DFT results

* Ir₂CuZn [P4mm, tetragonal]: PET-OMAD-S (machine-learned potential) (remark: without LO-TO splitting) highest-frequency Γ mode without LO–TO splitting 220 cm⁻¹
* chalcopyrite CuBSe2 [I-42d], Ga substituting for Cu, 1 in 8: r2SCAN meta-GGA cell parameter a 5.403 angstrom, length of lattice vector c 9.549 angstrom, mean dopant-site bond length (CN = 4) 2.620 angstrom, atomic volume change ΔΩ/Ω0 3.105 %
* CsKCdPb [Ama2, orthorhombic]: DD-r2SCANH theoretical width of the largest electronic gap close to EF 0.706 eV, theoretical E_LUMO − E_HOMO 0.706 eV
* (010)-oriented WMo₂Ge₆ surface [Fmmm, orthorhombic], 8.2 Å thick: GGA-PBEsol theoretical band gap Eg 0.0 eV
* (10-10)-oriented GaAl₂As₃ surface [P6₃mc, hexagonal], 10.4 Å thick: r2SCAN meta-GGA conduction band minimum below the vacuum level 3.8 eV
* Sr₂Pd₃P₃ [Immm, orthorhombic]: r2SCAN meta-GGA cell parameter a 4.201 angstrom, b-axis length 4.245 angstrom, length of lattice vector c 34.34 angstrom [measured: a = 4.199, b = 4.212, c = 34.227 Å (diffraction, on the paper's own axes)]
* Ba8ZnGa2 [C2/m], (110) surface, 16.4 Å film: HSE06 hybrid DFT workfunction 2.3 eV
* (001)-oriented Mg₃MoN₃ surface [Cmcm, orthorhombic], 4.4 Å thick: r2SCAN meta-GGA average nearest-neighbor distance 2.000 angstrom, slab thickness d between the centres of the outermost atoms 2.491 angstrom, shortest interatomic distance 1.915 angstrom
* CsK2Cr3Te6 [C2/m]: B3LYP highest spin magnetic moment among all atomic sites 3.310 Bohr magnetons
* ordered Mg₀.₃₇₅Zn₀.₆₂₅O [R3m, rhombohedral], neutral Zn vacancy defect (Vac_Zn) (site 4 of 5), 48 atoms per supercell: r2SCAN0 theoretical width of the largest electronic gap close to EF 1.766 eV, theoretical E_LUMO − E_HOMO 0.034 eV, total spin magnetic moment of the cell 2 Bohr magnetons, highest spin magnetic moment among all atomic sites 0.726 Bohr magnetons
* Rb₂AsP₂ [Fmmm, orthorhombic], neutral As vacancy defect (Vac_As), vs. pure elements, 30 atoms/cell: HSE06 hybrid DFT E_f 1.7 eV
* (110)-oriented Zr₂Co₂Sn surface [Cmmm, orthorhombic], 11.2 Å thick: GGA-PBEsol surface energy per unit area 2.0 J m-2